Simulation summary

rhombohedral Al2GaB2N5 (R3m), -2.25% biaxial strain in the (0001) plane, other dimensions held; vdW-DF2; calculated band gap: 2.75 eV
Ca3Ag2Ge (P4/mmm); LDA; formation energy per atom: -0.45 eV per atom
BSi2P (I-42d); M11-L; calculated min. direct gap: 1.029 eV
orthorhombic Au6Mg3Ca2Li (Cmmm); HSE03; average volume per atom: 19.9 Å3/atom
orthorhombic PbSn2Zn3Co6 (Immm); PBEsol; bulk modulus B: 168 GPa
tetragonal zinc sulfide (P4_2/mnm); PBEsol (remark: without LO-TO splitting); maximum zone-center phonon frequency (no LO-TO splitting): 351 cm-1; vs lab value: ZnS (F-43m): highest zone-centre phonon 277.5 cm⁻¹ (16 K, Raman scattering)
La2Pt2O3N (Fmmm); r2SCAN+rVV10; formation energy per atom: -1.72 eV per atom
Zr2AgAl (I4/mmm); TM; average volume per atom: 19.3 Å3/atom